Computed values

[r2SCAN meta-GGA] HfTi3C2 (R-3m): cell volume per atom = 14.0 Å³ per atom
[r2SCAN meta-GGA] HgAl2S4 (I-4): cell volume per atom = 22.8 Å³ per atom; vs experiment: volume = 22.07 Å³/atom (diffraction)
[r2SCAN meta-GGA] Co3Ir7 (C2/m): cell volume per atom = 13.4 Å³ per atom
[r2SCAN+rVV10] PbCu2HgTeSe3 (Cm, #8): cell volume per atom = 26.4 Å³ per atom